DFT results

Hg2SSe in P-4m2, +1% uniaxial strain along [001], other dimensions held by PET-MAD-S 1.6 (machine-learned potential) (remark: without LO-TO splitting) → highest-frequency Γ mode without LO–TO splitting 215 cm^-1
trigonal Ge1 S1 Se1 in P3m1 by optB88-vdW (remark: without LO-TO splitting) → highest-frequency Γ mode without LO–TO splitting 332 cm^-1
orthorhombic ordered Hg0.5Zn0.5Te0.25Se0.75 in Fmm2, constrained to the Cd2Zn2TeSe3 lattice by PBE (remark: without LO-TO splitting) → highest-frequency Γ mode without LO–TO splitting 196 cm^-1
B3 aluminum phosphide by PBE+D3(BJ) (remark: without LO-TO splitting) → highest-frequency Γ mode without LO–TO splitting 450 cm^-1; vs measured: zone-centre TO phonon = 54.6 meV (300 K)
monoclinic ordered PdNiGe0.5Si1.5 in Pm by MACE-MPA-0 (machine-learned potential) (remark: without LO-TO splitting) → highest-frequency Γ mode without LO–TO splitting 356 cm^-1
orthorhombic ordered PbHf0.5Ti0.5O3 in Pmm2 by PBEsol (remark: without LO-TO splitting) → highest-frequency Γ mode without LO–TO splitting 721 cm^-1
LiBO2 in I-42d, -1.5% uniaxial strain along [001], other dimensions held by PBEsol (remark: without LO-TO splitting) → highest-frequency Γ mode without LO–TO splitting 968 cm^-1
cubic Ge1 Pb1 in F-43m by PET-MAD-S 1.6 (machine-learned potential) (remark: without LO-TO splitting) → highest-frequency Γ mode without LO–TO splitting 189 cm^-1
tetragonal C1 N4 Zr5 in I4/m by MACE-MPA-0 (machine-learned potential) (remark: without LO-TO splitting) → highest-frequency Γ mode without LO–TO splitting 510 cm^-1
trigonal C1 Ge3 in P3m1 by GFN1-xTB (tight binding) (remark: without LO-TO splitting) → highest-frequency Γ mode without LO–TO splitting 559 cm^-1
tetragonal O6 Pb2 Sn1 Ti1 in I4/m by SevenNet-0 (machine-learned potential) (remark: without LO-TO splitting) → highest-frequency Γ mode without LO–TO splitting 733 cm^-1
B2 PdAl, +1% biaxial strain parallel to (110) by PBEsol (remark: without LO-TO splitting) → highest-frequency Γ mode without LO–TO splitting 244 cm^-1
monoclinic La1 O7 Sc1 Si2 in C2 by MACE-MPA-0 (machine-learned potential) (remark: without LO-TO splitting) → highest-frequency Γ mode without LO–TO splitting 940 cm^-1
orthorhombic calcium iodide in Pnnm by r²SCAN+D4 (remark: without LO-TO splitting) → highest-frequency Γ mode without LO–TO splitting 194 cm^-1
NiCuAl in F-43m by PBEsol (remark: without LO-TO splitting) → highest-frequency Γ mode without LO–TO splitting 306 cm^-1
trigonal ordered CdSe0.75Te0.25 in P3m1, uniaxial strain ∥ [0001]: +3%, transverse dimensions constant by bond-order (force field) (remark: without LO-TO splitting) → highest-frequency Γ mode without LO–TO splitting 211 cm^-1
La2Ni2Ga3Al in Amm2 by MACE-MPA-0 (machine-learned potential) (remark: without LO-TO splitting) → highest-frequency Γ mode without LO–TO splitting 275 cm^-1
BaAl2HfO6 in I-42m by SevenNet-l3i5 (machine-learned potential) (remark: without LO-TO splitting) → highest-frequency Γ mode without LO–TO splitting 672 cm^-1
orthorhombic Al1 As3 Ga2 in Imm2, +2% equibiaxial strain in (001), other strain components zero by PBEsol (remark: without LO-TO splitting) → highest-frequency Γ mode without LO–TO splitting 338 cm^-1
cubic Al1 Mn3 Pt4 in Im-3m by MACE-MPA-0 (machine-learned potential) (remark: not the ground state; without LO-TO splitting) → highest-frequency Γ mode without LO–TO splitting 244 cm^-1
α-manganese sulfide in Fm-3m, pressure: 3 GPa by revPBE (remark: not the ground state; without LO-TO splitting) → highest-frequency Γ mode without LO–TO splitting 227 cm^-1; vs measured: MnS (rock salt, Fm-3m) at ambient pressure: highest zone-centre phonon = 185 cm⁻¹ (infrared reflectance)
I1 Mg1 P1 Zn1, two-dimensional crystal by LDA (remark: without LO-TO splitting) → highest-frequency Γ mode without LO–TO splitting 436 cm^-1
RbYHf2O6 in P4/mmm by MACE-MPA-0 (machine-learned potential) (remark: without LO-TO splitting) → highest-frequency Γ mode without LO–TO splitting 817 cm^-1
hexagonal Al1 N1 W2 in P63/mmc by PBE (remark: without LO-TO splitting) → highest-frequency Γ mode without LO–TO splitting 584 cm^-1